Calculated properties

## cubic WZn6 (Fm-3m, cubic)
r2SCAN meta-GGA results
computed energy gap including spin-orbit interaction: 0.00 eV

## tetragonal BiMg30CoO32 (P4/mmm, tetragonal)
HSE06 hybrid DFT results
computed energy gap including spin-orbit interaction: 1.99 eV

## orthorhombic ordered Hf0.5Zr0.5Cu3 (Pmm2, orthorhombic)
r2SCAN meta-GGA results
computed energy gap including spin-orbit interaction: 0.00 eV

## hexagonal YbCdSn (P-62m, hexagonal)
HSE06 hybrid DFT results
computed energy gap including spin-orbit interaction: 0.00 eV
experiment: band gap 0 eV (a metal, no gap)

## tetragonal Zr2CuSb3 (P-4m2, tetragonal)
HSE06 hybrid DFT results
computed energy gap including spin-orbit interaction: 0.00 eV

## CaMnSb3 (Pbcm)
r2SCAN meta-GGA results
computed energy gap including spin-orbit interaction: 0.00 eV

## monoclinic Mn2Te3 (C2/m, monoclinic)
r2SCAN+rVV10 results
computed energy gap including spin-orbit interaction: 0.00 eV

## L10 NiPt (P4/mmm)
r2SCAN meta-GGA results
computed energy gap including spin-orbit interaction: 0.00 eV
experiment: Pt0.5Ni0.5 (alloy, disordered fcc, Fm-3m): band gap 0 eV (a metal, no gap)

## orthorhombic LiTlTeS3 (Cmcm, orthorhombic)
HSE06 hybrid DFT results
computed energy gap including spin-orbit interaction: 0.00 eV

## tetragonal La2SnO2 (I4/mmm, tetragonal)
HSE06 hybrid DFT results
computed energy gap including spin-orbit interaction: 0.00 eV

## hexagonal Ta4Fe3 (P6/mmm, hexagonal)
r2SCAN meta-GGA results
computed energy gap including spin-orbit interaction: 0.00 eV

## Ca2AuGe2Si (Fmmm)
r2SCAN meta-GGA results
computed energy gap including spin-orbit interaction: 0.00 eV

## orthorhombic NiIr6Ga5 (Immm, orthorhombic)
r2SCAN meta-GGA results
computed energy gap including spin-orbit interaction: 0.00 eV

## monoclinic NaYbFeO3 (C2/m, monoclinic)
r2SCAN+U results
computed energy gap including spin-orbit interaction: 0.06 eV

## hexagonal TiAu3Zn5 (P63/mcm, hexagonal)
r2SCAN meta-GGA results
computed energy gap including spin-orbit interaction: 0.00 eV

## ThFe2Ge2 (I4/mmm)
r2SCAN meta-GGA results
computed energy gap including spin-orbit interaction: 0.00 eV

## Pd8Pt2Te (C2/m)
r2SCAN meta-GGA results
computed energy gap including spin-orbit interaction: 0.00 eV

## orthorhombic HfAlSi (Cmcm, orthorhombic)
r2SCAN meta-GGA results
computed energy gap including spin-orbit interaction: 0.00 eV

## rhombohedral Cs2Hg3ZnF12 (R-3m, rhombohedral)
r2SCAN meta-GGA results
computed energy gap including spin-orbit interaction: 0.00 eV

## monoclinic Pt3IrTe8 (C2/m, monoclinic)
r2SCAN+rVV10 results
computed energy gap including spin-orbit interaction: 0.00 eV

## tetragonal IrAg2Zn5 (I4/mmm, tetragonal)
r2SCAN meta-GGA results
computed energy gap including spin-orbit interaction: 0.00 eV

## tetragonal NbVW (P4/nmm, tetragonal)
r2SCAN meta-GGA results
computed energy gap including spin-orbit interaction: 0.00 eV

## triclinic Bi6Ti3RuO18 (P1, triclinic)
r2SCAN meta-GGA results
computed energy gap including spin-orbit interaction: 0.00 eV

## rhombohedral TiTe2 (R-3m, rhombohedral)
r2SCAN+rVV10 results
computed energy gap including spin-orbit interaction: 0.00 eV
experiment: TiTe2 (P-3m1): band gap 0 eV (metallic, no gap)